{"formula": "Cu2ZnGaTe4", "sg": "Ama2", "xc": "GGA-PBEsol", "cell volume per atom [Å^3/atom]": 26.3}
{"formula": "C10H8N2", "sg": "P21/c", "xc": "r2SCAN+D3(BJ)", "cell volume per atom [Å^3/atom]": 10.2, "experiment": "volume 10.67 Å³/atom (100 K, diffraction)"}
{"formula": "SnClI", "sg": "Pnma", "xc": "rev-vdW-DF2", "cell volume per atom [Å^3/atom]": 31.1}
{"formula": "1T-NbTe2", "sg": "P-3m1", "xc": "rev-vdW-DF2", "cell volume per atom [Å^3/atom]": 26.7, "experiment": "NbTe2 (C2/m): volume 26.20 Å³/atom (diffraction)"}
{"formula": "Ti3NbN2", "sg": "Imma", "xc": "SevenNet-l3i5 (machine-learned potential)", "cell volume per atom [Å^3/atom]": 12.7}
{"formula": "RbAg3I6", "sg": "Cmmm", "xc": "GGA-PBEsol", "cell volume per atom [Å^3/atom]": 35.9}
{"formula": "Nb3TiB2Sn2", "sg": "P3m1", "xc": "GGA-PBEsol", "cell volume per atom [Å^3/atom]": 15.9}
{"formula": "CO2", "sg": "P42/mnm", "case": "pressure: 2 GPa", "xc": "SCAN+rVV10", "cell volume per atom [Å^3/atom]": 11.6, "experiment": "CO2 (Pa-3) at ambient pressure: volume 14.82 Å³/atom (150 K, diffraction)"}
{"formula": "AgGa4AlSe8", "sg": "P-42m", "xc": "MACE-MPA-0+D3(BJ) (machine-learned potential)", "cell volume per atom [Å^3/atom]": 24.2}
{"formula": "CoGeO3", "sg": "Cmcm", "xc": "GGA-PBEsol", "remark": "not the ground state", "cell volume per atom [Å^3/atom]": 9.4, "experiment": "CoGeO3 (C2/c): volume 11.11 Å³/atom (diffraction)"}
{"formula": "Nb4W2Mo3", "sg": "P-3m1", "case": "ε_biax = -0.5% in the (0001) plane", "xc": "r²SCAN", "cell volume per atom [Å^3/atom]": 16.6}
{"formula": "CuAl2-type FeSn2", "xc": "GGA-PBEsol", "cell volume per atom [Å^3/atom]": 18.1, "experiment": "volume 18.92 Å³/atom (295 K, diffraction)"}